Computed values

Calculations on the (11-20) facet of AlInPAs (space group No. 160) (8.1 Å thick) with WC (remark: doubtful: it includes the strain energy of another functional's geometry) yield a γ_surf of 0.75 J/m^2. Calculations on the (110) surface of pyrite-type ZnSe2 (space group Pa-3) (4.5 Å film) with WC yield an electron affinity (EA) of 4.22 eV. With GGA-PBEsol, we obtain for a (100)-cut slab of barium palladium oxide (Ba2PdO3) (with a thickness of about 10 Å) a vacuum work function of 2.51 eV. Calculations on the (110) surface of zinc-blende GaP (space group F-43m) (3.8 Å film) with PBE+D3(BJ) yield an E_vac − E_VBM of 5.50 eV. In experiments on the (110) surface of GaP (F-43m), the ionisation energy is 6.01 eV ((110) face). Calculations on intermetallic RuRh (space group No. 166) with GGA-PBEsol yield a DOS near E_F (about ±0.2 eV) of 0.978 states/eV per atom and a mean Fermi velocity ⟨v_F⟩ of 6.278 10⁵ m/s. Calculations on substitutional S on the F site in griceite (LiF) (substitution level 1/27) with GGA-PBE yield a net spin magnetic moment per cell of 1 Bohr magnetons and a maximum spin magnetic moment on a single atom of 0.470 Bohr magnetons. With PBE+D3(BJ), we obtain for substitutional Bi on the Mo site in tungsten molybdenum sulfide (WMoS4) (space group No. 187) (substitution level 1/4) a lattice parameter along the a axis of 3.253 Å, a c of 11.93 Å, an avg. dopant–NN distance (6 neighbors) of 2.618 Å and a ΔV_atom/V_atom of 5.068 %. With vdW-DF-C09, we obtain for copper chromium sulfide (CuCr2S4) (space group No. 141) a DOS near E_F (about ±0.4 eV) of 0.396 states/eV per atom, a DOS spin polarization near E_F of 79.88 % and a maximum spin magnetic moment on a single atom of 2.563 Bohr magnetons. With PET-OMat-S (machine-learned potential), we obtain for Si3Ge (space group P-4m2) a bulk modulus K of 80 GPa. Calculations on 1T-IrTe2 with LDA yield a cell volume per atom of 23.1 Å^3/atom. Measurements on IrTe2 (C2) find a volume of 23.77 Å³/atom (100 K, diffraction). With PBE+D3(BJ), we obtain for a two-dimensional structure of GaTlSSe (space group No. 156) (thickness 1 layer) (remark: doubtful) an E_vac − E_VBM of 5.05 eV. Calculations on the (010) surface of FeB-type TiSi (space group Pnma) (5.4 Å film) with r²SCAN yield a DOS near E_F (about ±0.2 eV) of 0.481 states/eV per atom.